First-principles data

LiNbO3-type MgSiO3 (uniaxial strain ε = -3% along [0001]) was studied in DFT (PBE), where its volume equals 8 Å3/atom. Experiment gives unstrained MgSiO3 (Pbca) a volume of 10.43 Å³/atom (diffraction).

SnSi5C6 in P3m1 (under biaxial strain of -2.4% in the (10-10) plane) was studied in DFT (PBEsol), where its volume equals 11 Å3/atom.

Ta2LiNaSe6 in R3 was studied in DFT (PBE), where its volume equals 24 Å3/atom.

Within r2SCAN meta-GGA, WTiO5 in I4mm (P = 4 GPa) is found to have a volume of 17 Å3/atom.

Within r2SCAN meta-GGA, GaAl5N3As3 in P3m1 is found to have a volume of 16 Å3/atom.

Within DFT (PBEsol), Hf4CN2 in I4/mmm is found to have a volume of 13 Å3/atom.

Within PET-OMat-S (machine-learned potential), GeSi2O6 in C2 (uniaxial strain ε = +3% along [100]) is found to have a volume of 14 Å3/atom.

Within GFN1-xTB (tight binding), SiC in C2/m is found to have a volume of 12 Å3/atom. Experiment gives SiC (R3m) a volume of 10.33 Å³/atom (diffraction).

Within PBE+D3(BJ), NbSSe in P-6m2 is found to have a volume of 20 Å3/atom.

Within WC, Au3CsS2 in P-3m1 is found to have a volume of 27 Å3/atom. In the lab, Au3CsS2 (P-3m1) shows a volume of 28.11 Å³/atom (diffraction).

HfSi3C2Ge2 in P3m1 was studied in DFT-LDA, where its volume equals 17 Å3/atom.

Within PET-MAD-S 1.6+D3(BJ) (machine-learned potential), ZrHf3Se5Te3 in Pm (under biaxial strain of -3% in the (001) plane) is found to have a volume of 26 Å3/atom.

Within r2SCAN+rVV10, Al2Ni in I4/mmm is found to have a volume of 13 Å3/atom.

Within DFT (PBEsol), AlGa2InSe6 in R3 (uniaxial strain ε = -3% along [0001]) is found to have a volume of 22 Å3/atom.

GeC in P63/mmc (P = 1 GPa) was studied in GFN1-xTB (tight binding), where its volume equals 18 Å3/atom.

Within DFT (PBEsol), PbSi3CGe3 in Pmm2 (+2% biaxial strain in the (100) plane) is found to have a volume of 20 Å3/atom.